DFT results

crystal, symmetry, case, theory, remark, result, experimental value
ZnCuRhY₃Mg₃, P-62c, -, r2SCAN meta-GGA, -, lattice constant a 7.483 Å; lattice constant c 7.936 Å; density 4.931 g/cm³; mean distance to the nearest neighbour 2.837 Å; shortest distance from Y to its first shell of neighbours 3.000 Å; longest distance from Y to its first shell of neighbours 3.385 Å, -
SnTe₂ (tin telluride), Fd-3m, -, SevenNet-l3i5 (machine-learned potential), -, volume 35.5 Å³ per atom, -
Hg₂Mg₂S₃Se, Cmm2, -, GAM, -, formation energy -0.48 eV per atom, -
Cd₃Be₂Se₄Te, Imm2, -, MACE-MPA-0 (machine-learned potential), -, bulk modulus 52 GPa, -
Ru₂CuAl₆ intermetallic, C2/m, "+2.4% uniaxial strain along [100], other dimensions held", r2SCAN meta-GGA, -, mean distance to the nearest neighbour 2.585 Å; shortest distance from Al to its first shell of neighbours 2.574 Å; longest distance from Al to its first shell of neighbours 3.178 Å, -
CoIr₄Fe₃ intermetallic, I4/mmm, -, optB88-vdW, -, calculated band gap 0.00 eV, -
Ge3SiC4, P-6m2, -, GFN1-xTB (tight binding), doubtful: it relaxed to a cell whose proportions differ from the given one's by over 8%, hole mass (harmonic mean over directions) 2.124 m_e, -
CuAg₂AsS₄, Fmm2, -, HSE06 hybrid DFT, -, calculated band gap 1.10 eV, -
Ga4As3Sb, P-4m2, -, PBEsol+D3(BJ), doubtful: the gap is so narrow that the bands may be crossed or inverted, calculated smallest direct gap 0.096 eV, "GaAs0.75Sb0.25 (alloy, F-43m): band gap = 1.08 eV (film, 300 K, photoemission)"
Fe₄Cd₃Ge (iron cadmium germanide), P4/mmm, -, r2SCAN meta-GGA, doubtful: it relaxed to a cell whose proportions differ from the given one's by over 8%; without LO-TO splitting, highest zone-center phonon frequency 234 cm⁻¹, -
SnPtS₄ (tin platinum sulfide), Pma2, -, r2SCAN meta-GGA, -, formation energy -0.51 eV per atom, -
V₅Se₂ (vanadium selenide), I4/mmm, +4.5% shear strain between [100] and [001], HSE06+D3(BJ), -, calculated band gap 0.00 eV, -
Y₅Cu₄Ga intermetallic, P4/mmm, at 1 GPa, r2SCAN meta-GGA, -, density of states within about 0.2 eV of the Fermi level 0.566 states/eV per atom, -
Bi₂GeO₅, Cmc2₁, -1.5% biaxial strain in the (001) plane, r2SCAN meta-GGA, -, longest distance from Ge to its first shell of neighbours 1.800 Å; strain normal to the (001) plane 0.824 %, -
Ga₂TeSe₂, P1, +1.2% biaxial strain in the (001) plane, DFT (PBEsol), -, volume 27.2 Å³ per atom, unstrained Ga2TeSe2 (I41md): volume = 28.26 Å³/atom (diffraction)
CaGaSn intermetallic, P6₃/mmc, -, PET-MAD-S 1.6 (machine-learned potential), -, volume 25.5 Å³ per atom, -
Nb₂Se (niobium selenide), C2/m, -, DFT (PBEsol), -, lattice constant a 13.87 Å; lattice constant b 3.393 Å; lattice constant c 9.251 Å; density 8.086 g/cm³; mean distance to the nearest neighbour 2.653 Å; β of the conventional cell 92.35 °, "a = 13.992, b = 3.422, c = 9.283 Å (crystal structure determination, on the paper's own axes)"
MnCoPd2Ge8, I4mm, -, DFT (PBEsol), not the ground state, density of states within about 0.4 eV of the Fermi level 0.516 states/eV per atom; spin polarisation near the Fermi level -3.14 %; largest spin moment on one atom 2.193 μB, -
C₄H₄GaI₃N₂, P-1, "+1.6% biaxial strain in the (001) plane, other dimensions held", r²SCAN+D3(BJ), -, "energy relative to the unstrained cell 0.595 meV/atom; mean in-plane stress, positive in tension 0.287 GPa", -
Al₄In₂As₃P₃, P3m1, -0.75% biaxial strain in the (0001) plane, PET-OMAD-S (machine-learned potential), -, "energy relative to the unstrained cell 1.190 meV/atom; mean in-plane stress, positive in tension -1.102 GPa", -
Fe₅Al₃ intermetallic, Immm, -, DFT (PBEsol), -, density of states within about 0.4 eV of the Fermi level 1.084 states/eV per atom; spin polarisation near the Fermi level -13.75 %; largest spin moment on one atom 2.168 μB, -
Al₃In₂AsP₄, R3m, -, r2SCAN meta-GGA, -, formation energy -0.55 eV per atom, -
ScSeF, Pmmn, -, DSH, -, calculated band gap 2.50 eV, -
TiMoNiSi3, Amm2, -, MACE-MPA-0 (machine-learned potential), -, bulk modulus 106 GPa, -